DFT results

GW (G₀W₀@r²SCAN) run on CuAlTe2 (space group Pmn2_1) finished: calculated bandgap = 0.67 eV; vs experiment: CuAlTe2 (I-42d): band gap 2.06 eV
DFT-PBEsol run on Ni3Sb (space group I4/mmm) finished: electronic density of states near the Fermi level (within about 0.2 eV) = 0.750 states/eV per atom, average Fermi velocity = 3.912 10⁵ m/s, Hill shear modulus = 59.79 GPa, Young's modulus E in the Hill approximation = 162.7 GPa, C11 = 263.4 GPa, C12 = 147.9 GPa